Computed values

V2Ti5C3 (R-3m, No. 166), B atom occupying a C lattice site (site 1 of 2), 1 in 12 / r2SCAN (remark: doubtful: the cells may differ in a second way, such as a distortion that only some of them made, so their differences needn't come from the stated change) / substitution energy E_sub 1.4 eV
VAlO4 (Cmcm, No. 63) / r2SCAN / directional harmonic mean hole mass ⟨1/mh*⟩⁻¹ 1.935 m_e / G_VRH 75.23 GPa / Young's modulus E in the Hill approximation 186.9 GPa / VRH Poisson's ratio 0.242 / longitudinal sound speed in the polycrystalline material 7.790 km s⁻¹ / polycrystalline shear wave velocity 4.541 km s⁻¹
monazite-type VLaO4, Hf atom occupying a vanadium lattice site, 1 in 4 / HSE06 / calculated maximum gap around the Fermi energy 2.583 eV / calculated gap between the highest occupied and lowest unoccupied levels 2.234 eV / total magnetic moment per cell 1 μ_B / maximum site-projected spin moment 0.768 μ_B [observed: undoped VLaO4 (monoclinic monazite, P21/c): band gap 3.4 eV (powder, 300 K, diffuse reflectance)]
Sn6CuAu2Ni3 (P-3m1, No. 164), (10-10) facet, 7.0 Å film / HSE06 / D(E) averaged from about 0.2 eV below to about 0.2 eV above EF 0.452 states/eV per atom
Ga2AuPt (P-3m1, No. 164), neutral H interstitial, 36-atom cell / HISS / D(E) averaged from about 0.4 eV below to about 0.4 eV above EF 0.281 states/eV per atom
Cu2LaSi2 (Fmmm, No. 69) / LAK / D(E) averaged from about 0.4 eV below to about 0.4 eV above EF 0.261 states/eV per atom
Pb4S3Te (Cm), neutral S vacancy (4-fold site), 32-atom cell, from the pure elements / PET-MAD-S 1.6 (machine-learned potential) (remark: doubtful: it includes the strain energy of another functional's geometry) / formation enthalpy 2.6 eV
Na4Sr2SeS3 (Cm, No. 8) / BEEF-vdW / atomic volume 26 Å^3/atom
TaSnSe2 (P-6m2), (11-20) surface, 6.8 Å film / HSE06 / calculated band gap 0.0 eV
SnCdAg2Te4 (I-42m, No. 121), Sb atom occupying a Te lattice site, 1 in 16 / BLYP (remark: doubtful: it includes the strain energy of another functional's geometry) / substitution energy E_sub 0.8 eV
PtPdSe2O6 (P-1, No. 2) / PBEsol+DMFT / calculated band gap 0.8 eV
L12 Al3Ti, Ni atom occupying a Ti lattice site, 25% Ni / PBEsol / D(E) averaged from about 0.4 eV below to about 0.4 eV above EF 0.447 states/eV per atom